Calculated properties

formula	symmetry	case	functional	remark	result	expt.
Au1 Ge2 Zr1	No. 12	neutral Au-on-Ge antisite defect (next to 4 Au and 4 Zr), cell size N_atoms = 32	r2SCAN meta-GGA	-	density of states within about 0.4 eV of the Fermi level 0.399 states/eV per atom	-
Nb2 S6 W1	No. 12	sheet, N = 2 layers	rVV10	-	work function 5.73 eV	-
Fe1 Ir7	No. 225	neutral missing Ir atom (site 1 of 3), supercell of 32 atoms, under iridium-rich conditions	PET-OMat-S (machine-learned potential)	-	formation energy 2.02 eV	-
ZrAg4	-	(110) film, about 14 Å thick ({210} on the underlying cubic axes)	DFT (PBEsol)	-	work function 4.57 eV	-
PbO2	Pnnm	(100) surface, 12.5 Å film	DFT (PBEsol)	-	ionization potential 7.67 eV	-
rocksalt indium(III) arsenide	No. 225	Te atom occupying an As lattice site, 1 out of 16	SCAN	doubtful	density of states within about 0.4 eV of the Fermi level 0.536 states/eV per atom	-
C10 Hf1 Nb4 Ta4 Ti1	No. 10	-	TPSS	doubtful: it includes the strain energy of another functional's geometry	energy of mixing from Ta2Nb2TiC5 and Ta2Nb2HfC5 in the R-3m structure 3.441 meV/atom	-
C1 Cr1 Ti1	No. 160	(11-20) surface, 7.4 Å slab	MACE-MPA-0 (machine-learned potential)	-	surface energy 2.59 J/m2	-
Au1 Ba1 Mg1	No. 129	-	WC	-	theoretical band gap 0.00 eV	-
Cd4Hg2Se3Te3	Pm	neutral Cd vacancy (next to 1 Se and 3 Te), 24-atom cell	r2SCAN meta-GGA	-	mean outward shift of the defect site's first shell of neighbours -0.226 Å; largest shift of a host atom 0.258 Å	-
Al2 Bi1 Fe1 O6	No. 146	neutral missing Al atom (site 2 of 2), 40-atom simulation cell, with respect to the elemental phases	r2SCAN meta-GGA	not the ground state; doubtful	formation energy 9.71 eV	-
Cr4 Ni1 V5	No. 123	(101) surface, 11.3 Å slab	r2SCAN meta-GGA	-	density of states within about 0.2 eV of the Fermi level 1.004 states/eV per atom	-
Pb2 Ru1	No. 140	-	HSE06 hybrid DFT	-	elastic Debye temperature 221.4 K	-
Ti4 Zn1	No. 139	Ta atom occupying a Ti lattice site (next to 12 Ti), 1 out of 20	OFR2	doubtful: it includes the strain energy of another functional's geometry	substitution energy 0.10 eV	-
Al1 As2 Na3	No. 72	Sn atom occupying an As lattice site, 1 out of 16	HSE06 hybrid DFT	doubtful: it includes the strain energy of another functional's geometry	substitution energy 2.22 eV	-
Ca3 Rh1 Sn3	No. 12	-	r2SCAN+rVV10	-	theoretical band gap 0.00 eV	-
As1 Bi1 Sr1	No. 63	(001) surface, 8.7 Å slab	SG4	doubtful: the cells may differ in a second way, such as a distortion that only some of them made, so their differences needn't come from the stated change	density of states within about 0.2 eV of the Fermi level 0.441 states/eV per atom	-
Ga3Al3P4Sb2	Cm	-	DD-RSH-CAM	-	theoretical widest gap near the Fermi level 1.421 eV; theoretical gap between filled and empty levels 1.421 eV	-
monoclinic germanium oxide	No. 14	(001) surface, 9.6 Å slab	r2SCAN+rVV10	-	theoretical band gap 2.84 eV	bulk GeO2 (rutile, P42/mnm): band gap = 4.6 eV (single crystal, spectroscopic ellipsometry)
Br1 I1 N2 Sr4	No. 166	neutral Sr interstitial, cell size N_atoms = 32	DFT (PBEsol)	doubtful: the moment doesn't fit the electron count, so bands are partly filled on this k-mesh	net spin moment of the cell 1.483 μB; largest spin moment on one atom 0.126 μB	-
Co5 Cu1 Pt6	-	(010) film, t_film ≈ 11 Å, surface ∥ parent {110}_tet	HISS	doubtful: the cells may be in different spin or electronic states, so their differences needn't come from the stated change	largest spin moment on one atom 2.675 μB	-
Ag4Al	I4/m	-	SevenNet-l3i5 (machine-learned potential)	-	shear modulus (Hill average) 14.69 GPa; Young's modulus (Hill average) 41.83 GPa; elastic constant C11 108.2 GPa; elastic constant C12 81.75 GPa; elastic constant C13 84.92 GPa; elastic constant C33 101.1 GPa	-
Pd1 Rh2 Se4	No. 141	neutral missing Rh atom, cell size N_atoms = 28	DFT-LDA	-	density of states within about 0.4 eV of the Fermi level 0.596 states/eV per atom	-
As1 P1 V1 W1	No. 31	-	r2SCAN meta-GGA	-	lattice constant a 3.321 Å; lattice constant b 5.760 Å; lattice constant c 6.233 Å; density 9.491 g/cm³; mean distance to the nearest neighbour 2.413 Å; shortest distance between two atoms 2.370 Å	-
Ni2 V1 Zn1	No. 123	(110) surface, 7.2 Å slab	DFT (PBEsol)	-	surface energy 2.49 J/m2	-
Ga2 N3 Ti5	No. 166	neutral missing Ti atom (site 3 of 3), 40-atom simulation cell, with respect to the elemental phases	r2SCAN meta-GGA	-	formation energy 3.00 eV	-
SrMg2PtSi	I4mm	(100) surface, 4.4 Å film	r2SCAN+D3(BJ)	-	work function 2.41 eV	-
Au2 Ge2 Sc1 Y1	No. 156	(11-20) surface, 6.5 Å slab	HSE06 hybrid DFT	-	density of states within about 0.2 eV of the Fermi level 0.180 states/eV per atom	-
Be2 Hg1 Te4 Zn1	No. 156	-	r2SCAN meta-GGA	-	volume 27.1 Å³/atom	-
Ni5Al	P-62m	(10-10) surface, 7.4 Å film	HISS	-	magnetic moment 0.70 μB/atom	-
Sb2 Sc1 Y1	No. 164	(11-20) surface, 12.6 Å slab	DFT-LDA	-	theoretical band gap 0.00 eV	-
Al2 Ni1	No. 71	(100) surface, 6.2 Å slab	DFT (PBEsol)	-	surface energy 1.69 J/m2	-